DFT results

Within DFT (PBEsol), rhombohedral intermetallic Sc$_{2}$Ru$_{3}$Ni (R$\bar{3}$m) is found to have a lowest zone-centre optic mode frequency (negative when imaginary) of 119.0 cm⁻¹, a basal-plane ρ$_{e}$-ph at 300 K of 25.91 μΩ·cm, a c-axis electron-phonon resistivity at 300 K of 115.0 μΩ·cm, an electron-phonon mass enhancement parameter λ of 0.414 and a mean free path of electrons at 300 K of 5.685 nm.

hexagonal intermetallic NbAg$_{2}$ (P6/mmm) (external pressure of 12 GPa) was studied in PET-OMAD-S (machine-learned potential) (remark: without LO-TO splitting), where its highest optical phonon frequency at Γ equals 237 cm⁻¹.

Within DFT-LDA, rhombohedral GaBiSb$_{2}$S$_{6}$ (R3m) (using the BiInSb$_{2}$S$_{6}$ cell parameters) is found to have a calculated band gap of 0.25 eV.

Within MACE-MPA-0 (machine-learned potential), hexagonal Sc$_{2}$CSb (P6$_{3}$/mmc) is found to have an elastic stiffness constant C$_{44}$ of 47.29 GPa, a ν (Hill average) of 0.247, a v$_{L}$ (polycrystal) of 5.674 km s⁻¹, a shear sound speed (polycrystalline) of 3.287 km s⁻¹ and a θ$_{D}$^el of 412.3 K.

orthorhombic indium bismuth oxide InBiO$_{4}$ (Cmmm) (biaxial ε$_{∥}$ = +1.5%, (001) plane) was studied in SevenNet-l3i5 (machine-learned potential), where its energy relative to the unstrained structure equals 3.726 meV/atom and its half-trace of the in-plane stress tensor (compression negative) equals 2.804 GPa.

rhombohedral calcium manganese fluoride CaMnF$_{6}$ (R$\bar{3}$m) (using the SrMnF$_{6}$ cell parameters) was studied in PBEsol+SOC, where its largest local spin magnetic moment μ$_{spin}$ equals 2.687 μ_B and its maximum on-site orbital magnetic moment (absolute value) equals 0.021 μ_B.

Within r²SCAN+D3(BJ), orthorhombic strontium hafnium sulfide Sr$_{2}$HfS$_{4}$ (Pbam) (-1% [010] uniaxial strain) is found to have a relative permittivity ε$_{r}$ (electronic contribution, averaged over directions) of 5.406 and a static refractive index n(0) averaged over directions of 2.325.

tetragonal calcium gallium telluride CaGa$_{2}$Te$_{4}$ (P$\bar{4}$2m) was studied in DFT (r2SCAN), where its electron band mass equals 0.18 m_0.

tetragonal silver bismuth telluride Ag$_{3}$BiTe$_{4}$ (I4/mmm) (using the In$_{3}$BiTe$_{4}$ cell parameters) was studied in DFT (r2SCAN), where its lowest zone-centre optic mode frequency (negative when imaginary) equals -66.67 cm⁻¹.

Within PET-OMat-S (machine-learned potential), rhombohedral beryllium magnesium zinc telluride BeMg$_{2}$Zn$_{2}$Te$_{5}$ (R3m) is found to have an elastic stiffness constant C$_{44}$ of 14.56 GPa, a ν (Hill average) of 0.306, a v$_{L}$ (polycrystal) of 3.721 km s⁻¹, a shear sound speed (polycrystalline) of 1.966 km s⁻¹ and a θ$_{D}$^el of 210.4 K.

Within DFT (PBEsol), tetragonal BeMgGe$_{2}$As$_{4}$ (I$\bar{4}$) is found to have a ΔE$_{f}$ of -0.16 eV atom⁻¹.

Within DFT (r2SCAN), monoclinic Ga$_{2}$Na$_{2}$O$_{2}$SSe (Pm) is found to have a smallest first-neighbour distance of sodium of 2.340 Å and a largest Na–ligand distance in the first coordination shell of 2.380 Å.

Within DFT (r2SCAN), hcp Au (P63/mmc) (-0.5% uniaxial strain along [11-20]) is found to have a volume of 17.5 Å3/atom. In experiments on unstrained Au (P63/mmc), the volume is 17.77 Å³/atom (diffraction).

triclinic MoN$_{2}$F$_{4}$ (P$\bar{1}$) (-1.6% [100] uniaxial strain) was studied in rVV10, where its lowest zone-centre optic mode frequency (negative when imaginary) equals 28.68 cm⁻¹.

Within DFT (r2SCAN), hexagonal niobium cobalt silicide NbCoSi (P$\bar{6}$2m) is found to have a volume of 13.3 Å3/atom.

Mg4SSeTe2 (R3m) was studied in DFT-LDA, where its reciprocal of the direction-averaged inverse hole effective mass equals 0.469 m_0.

orthorhombic intermetallic Ca$_{2}$MgIn$_{3}$Zn$_{4}$ (C222) was studied in r²SCAN+rVV10 (remark: doubtful: it includes the strain energy of another functional's geometry), where its ΔE$_{f}$ equals -0.31 eV atom⁻¹.

rhombohedral magnesium telluride (R3m) (external pressure of 1 GPa) was studied in DFT (r2SCAN) (remark: without LO-TO splitting), where its highest optical phonon frequency at Γ equals 280 cm⁻¹.

tetragonal intermetallic MgZn$_{4}$ (I4/m) was studied in DFT (r2SCAN), where its basal-plane ρ$_{e}$-ph at 300 K equals 9.783 μΩ·cm, its c-axis electron-phonon resistivity at 300 K equals 10.20 μΩ·cm, its electron-phonon mass enhancement parameter λ equals 0.774 and its mean free path of electrons at 300 K equals 8.133 nm.

rhombohedral Al$_{6}$GaP$_{4}$As$_{3}$ (R3m) was studied in rev-vdW-DF2, where its electron band mass equals 0.34 m_0.

tetragonal intermetallic BaAuIn$_{3}$ (I4mm) was studied in hybrid DFT (HSE06), where its elastic stiffness constant C$_{33}$ equals 79.31 GPa, its elastic stiffness constant C$_{44}$ equals 27.79 GPa, its ν (Hill average) equals 0.287, its v$_{L}$ (polycrystal) equals 3.196 km s⁻¹, its shear sound speed (polycrystalline) equals 1.746 km s⁻¹ and its θ$_{D}$^el equals 191.0 K.

tetragonal strontium iron cobalt phosphide SrFeCoP$_{2}$ (I$\bar{4}$m2) was studied in MACE-MPA-0 (machine-learned potential), where its G$_{Hill}$ equals 45.91 GPa, its isotropic Young's modulus in the Voigt–Reuss–Hill (VRH) scheme equals 118.2 GPa, its elastic stiffness constant C$_{11}$ equals 196.2 GPa, its elastic stiffness constant C$_{12}$ equals 53.43 GPa, its elastic stiffness constant C$_{13}$ equals 64.62 GPa and its elastic stiffness constant C$_{33}$ equals 105.7 GPa.

Within OFR2, trigonal scandium gallium aluminum nitride ScGa$_{4}$AlN$_{6}$ (P3m1) is found to have a ΔE$_{f}$ of -0.97 eV atom⁻¹.

Within optB88-vdW, trigonal Sn$_{3}$TeSe$_{5}$ (P3m1) is found to have a volume of 28.4 Å3/atom.